DFT results

Within mBJ, SnGeSeTe (space group R3m, #160) ((10$\bar{1}$0) biaxial strain, ε = +2%) is found to have a calculated direct band gap of 0.673 eV. Within WC, Cd$_3$Pb$_3$SSe$_5$ (space group P3m1, #156) is found to have a calculated direct band gap of 0.977 eV. Within HSE06+D3, Xe (space group Im-3m) (at 1.5 GPa) is found to have a calculated direct band gap of 7.473 eV. Experiment gives Xe (Fm-3m) at ambient pressure a band gap of 9.28 eV (experimental value quoted from Haensel et al.). CaRhO6Br (space group P312) (-1.2% biaxial strain in the (0001) plane) was studied in DFT-PBEsol, where its calculated direct band gap equals 0.635 eV. InAgSe$_2$ (space group P4$_2$/m, #84) (uniaxial strain ∥ [100]: +0.5%) was studied in LAK, where its calculated direct band gap equals 2.925 eV. In the lab, unstrained InAgSe2 (chalcopyrite, I-42d) shows a band gap of 1.23 eV (200 K, optical absorption). InY$_3$S$_6$ (space group Cmc2$_1$, #36) ([100] axis strained by -2.25%, remaining dimensions unchanged) was studied in hybrid DFT (HSE06), where its calculated direct band gap equals 3.093 eV, its total energy per atom referenced to zero strain equals 5.452 meV atom⁻¹ and its σ (uniaxial, tension positive) equals -3.221 GPa. Within r2SCAN+D3(BJ)-ATM, coronene (C$_{24}$H$_{12}$) is found to have a calculated direct band gap of 2.688 eV. Experimentally, C24H12 (P21/c) has an optical gap of 2.8 eV (film, 100 nm, electron energy-loss spectroscopy). Within DD-RSH-CAM, RbYbO2 (space group R-3m) (remark: 4f levels left out) is found to have a calculated direct band gap of 6.837 eV.